Calculated properties

- SiP [R3m]: DFT-LDA (remark: doubtful: the gap is so narrow that the bands may be crossed or inverted) computed lowest direct bandgap 1.861 eV; vs observed: SiP (Cmc21): band gap = 1.71 eV
- Zn3Cd2S3Se2 [R3m]: Stillinger-Weber (force field) elastic constant C44 31.73 GPa, Poisson's ratio (Voigt–Reuss–Hill average) 0.301, speed of sound (longitudinal, polycrystalline) 4.931 km s⁻¹, shear sound speed (polycrystalline) 2.632 km s⁻¹, Θ_D (elastic) 308.8 K
- Sc2AlN3 [I4/mmm], +2.25% uniaxial strain along [001], other dimensions held: GGA-PBEsol computed bandgap 0.2 eV
- Zn2HgMgSe4 [P-4m2], under biaxial strain of -1.5% in the (001) plane: GGA-PBEsol (remark: without LO-TO splitting) top zone-centre optical mode 322 cm-1
- VWC [P-3m1]: r2SCAN meta-GGA volume per atom 12 Å^3/atom
- AlIn2Zr [I4/mmm]: TPSS formation energy from the elements -0.3 eV/atom
- Nb2ReS2Se4 [P3m1]: r²SCAN+rVV10 volume per atom 21 Å^3/atom
- Ag3SbO4 [R3c]: r2SCAN meta-GGA D_calc 6.859 g cm⁻³, nearest-neighbor distance averaged over all atoms 2.048 Å, cell length a 8.857 Å, unit-cell edge length c 10.89 Å, average distance from the Sb site to its 4 nearest neighbors 1.897 Å
- Mg2CdZnS4 [P-4m2]: GGA-PBEsol volume per atom 22 Å^3/atom
- rock-salt ScS [Fm-3m], -0.75% uniaxial strain along [001]: LAK volume per atom 18 Å^3/atom; vs observed: unstrained ScS (Fm-3m): volume = 17.23 Å³/atom (diffraction)
- ZnHg4S5 [I-4m2], +1% strain applied along the [100] axis: r2SCAN meta-GGA (remark: without LO-TO splitting) top zone-centre optical mode 280 cm-1
- Ta2CrCo [I4/mmm]: GGA-PBEsol electronic DOS in a window of about ±0.4 eV centered on the Fermi energy 0.748 states/eV per atom, spin polarisation near the Fermi level 22.91 %, maximum site-projected spin moment 0.941 μB
- In5P3AsSb [R3m]: HSE06 hybrid DFT computed bandgap 0.0 eV
- AlGa2BN4 [R3m]: PET-OMAD-S (machine-learned potential) elastic constant C44 97.22 GPa, Poisson's ratio (Voigt–Reuss–Hill average) 0.317, Vickers hardness (empirical model) 13.24 GPa, speed of sound (longitudinal, polycrystalline) 8.136 km s⁻¹, shear sound speed (polycrystalline) 4.208 km s⁻¹, Θ_D (elastic) 655.9 K
- Al8Au3Ni [Pm-3m]: MS-B86bl (remark: doubtful) electronic DOS in a window of about ±0.4 eV centered on the Fermi energy 0.302 states/eV per atom
- LaCsTeSe [R3m]: HSE06 hybrid DFT computed bandgap 2.5 eV
- Al3PAsSb [P3m1]: HSE06 hybrid DFT formation energy from the elements -0.5 eV/atom
- Hf2ZrN [C2]: PET-OMat-S (machine-learned potential) modulus of rigidity (Hill average) 72.12 GPa, modulus of elasticity (Hill average) 184.7 GPa, maximum zone-centre vibrational frequency of the computational cell 521.7 cm-1, formation energy referenced to the P6322 phases of Hf3N and Zr3N -1.588 meV per atom, Poisson's ratio (Voigt–Reuss–Hill average) 0.281, speed of sound (longitudinal, polycrystalline) 4.674 km s⁻¹
- PdSrO3 [P6_3mc]: r2SCAN meta-GGA (remark: without LO-TO splitting) top zone-centre optical mode 632 cm-1
- Li2Ba2ZrS5 [C2/m], +1% biaxial strain in the (001) plane, other dimensions held: HSE06 hybrid DFT computed lowest direct bandgap 2.238 eV
- Ti3Bi2 [R-3m]: GGA-PBEsol formation energy from the elements -0.2 eV/atom
- In2AlRhMg2 [C2/m]: DFT-LDA electronic DOS in a window of about ±0.4 eV centered on the Fermi energy 0.376 states/eV per atom
- Cd3Mg2SSe4 [R3m], under biaxial strain of -1.5% in the (0001) plane: HSE06 hybrid DFT computed lowest direct bandgap 1.996 eV
- AuSrAs [P-6m2]: AM05 (remark: without LO-TO splitting) top zone-centre optical mode 180 cm-1
- FeMgF6 [R-3]: CHGNet 0.3.0 (machine-learned potential) min. optical phonon freq. at Γ (imag. as negative) 48.94 cm-1
- Cu2STe [P-4m2], under biaxial strain of +0.8% in the (100) plane: r2SCAN meta-GGA electronic DOS in a window of about ±0.2 eV centered on the Fermi energy 0.612 states/eV per atom, mean Fermi velocity ⟨v_F⟩ 4.751 10⁵ m/s, free-carrier plasma energy averaged over all directions 4.711 eV, directionally averaged resistivity–mean free path product 13.45 10⁻¹⁶ Ω m², E_strain 0.942 meV per atom, mean in-plane stress σ_∥ (positive = tensile) 0.780 GPa
- Al2In3P4Sb [R3m], under biaxial strain of +4.5% in the (0001) plane: r2SCAN meta-GGA volume per atom 27 Å^3/atom
- PbGe2SeTe2 [P3m1]: HSE06 hybrid DFT computed lowest direct bandgap 1.038 eV
- AgBSe2 [C2/m]: r2SCAN meta-GGA average nearest-neighbor distance around Ag (CN = 4) 2.672 Å
- TiHfTe4 [P2/m], at 3 GPa: HSE06+D3(BJ) min. optical phonon freq. at Γ (imag. as negative) 85.86 cm-1
- AlKSeTe [I2_12_12_1], +3.6% strain applied along the [010] axis: GGA-PBEsol low-frequency dielectric constant 11
- VTi3C4 [I4/mmm]: GGA-PBEsol computed bandgap 0.0 eV